Computed values

According to rev-vdW-DF2, Zr2CuAl (I4/mmm) (remark: doubtful: it includes the strain energy of another functional's geometry) has a formation energy of -0.28 eV/atom.
At the r²SCAN level, Sr4BaTe5 (I4/mmm) shows a V/N of 39.1 Å³ per atom.
According to r²SCAN, trigonal La3YS6 (P3m1) (remark: without LO-TO splitting) has a highest phonon wavenumber at q = 0 (without LO–TO splitting) of 292 cm-1.
At the r2SCAN+SOC level, Ti4ZrC4 (I4/m) shows a DOS near EF (about ±0.2 eV) of 0.277 states/eV per atom.
According to GGA-PBEsol, tetragonal ordered Mg0.25Zn0.75Se (P-4m2) (remark: doubtful: two programs disagree under PBEsol) has a refractive index difference ne − no of -0.034.
At the rev-vdW-DF2 level, orthorhombic ordered Si0.5Ge0.125Sn0.375 (Amm2) (remark: doubtful: it includes the strain energy of another functional's geometry) shows a formation energy of 0.14 eV/atom.
According to GGA-PBEsol, cubic Mg6Zn2N (Fm-3m) has a K0 of 56 GPa.
According to r²SCAN, orthorhombic Ga2Al2PAs3 (Fmm2) (under biaxial strain of -1.5% in the (001) plane) has a V/N of 21.8 Å³ per atom.
At the optB86b-vdW level, CuScSi2O6 (R32) shows a CBM effective mass of 0.83 m_0.
At the SG4 level, tetragonal Cs2SeF2Cl4 (I4/mmm) (uniaxial strain ε = +1.5% along [110]) shows a computed minimum direct band gap of 2.909 eV.
According to GGA-PBEsol, Cs3RbLi2P2 (Pm) (+3% uniaxial strain along [100], other dimensions held) has a computed minimum direct band gap of 0.958 eV.
According to HSE, tetragonal La4Pd2Zn2BC (I4/mmm) (uniaxial strain ε = +1.2% along [100]) has a DOS near EF (about ±0.2 eV) of 0.472 states/eV per atom, a strain energy Es of 0.517 meV per atom and an axial stress under uniaxial loading (tensile positive) of 0.602 GPa.
According to r²SCAN, orthorhombic Pb6SSe3Te2 (Pmm2) has a V/N of 30.8 Å³ per atom.
According to HSE, trigonal YScAlN3 (P3m1) (uniaxial ε_[0001] = +2%, ε⊥ = 0) has a computed Eg of 1.32 eV.
At the WC level, rhombohedral Y2In2AlN5 (R-3m) shows a CBM effective mass of 0.38 m_0.
At the r²SCAN level, cubic Ca6SnS8 (Fm-3m) shows a CBM effective mass of 0.37 m_0.
At the MACE-MPA-0 (machine-learned potential) level, trigonal Pd2Sn3 (P-3m1) shows a K0 of 74 GPa.
At the PBEsol+DMFT level, rhombohedral BaSrLaRuO6 (R3) (remark: not the ground state) shows a computed Eg of 1.38 eV.
At the r²SCAN level, hexagonal PbTe (P6_3/mmc) (uniaxial strain ε = +0.8% along [11-20]) shows a strain energy Es of 0.266 meV per atom and an axial stress under uniaxial loading (tensile positive) of 0.302 GPa.
According to WC, tetragonal Sc2MnAgC (P4/mmm) (uniaxial strain ε = +1.5% along [001]) has a DOS near EF (about ±0.4 eV) of 0.657 states/eV per atom and a largest local magnetic moment (spin contribution) of 3.003 μB.
At the HSE level, rhombohedral Mg2Cd2ZnTe5 (R3m) (under +2.25% shear between [0001] and [1-100]) shows a computed minimum direct band gap of 2.030 eV.
According to r²SCAN, TiVW (P3m1) has a V/N of 15.2 Å³ per atom.
At the HSE level, trigonal CsAg2ScP2O8 (P-3m1) shows a density of 4.954 g cm⁻³, an average distance from each atom to its closest neighbor of 1.798 Å, a lattice constant a of 5.447 Å, a cell length c of 7.614 Å and a mean distance between the silver site and the 7 closest atoms of 2.764 Å.
Measurements on CdAl2Se4 (I-4) find a volume of 25.20 Å³/atom (diffraction). At the vdW-DF3-opt2 level, defect chalcopyrite CdAl2Se4 shows a V/N of 25.7 Å³ per atom.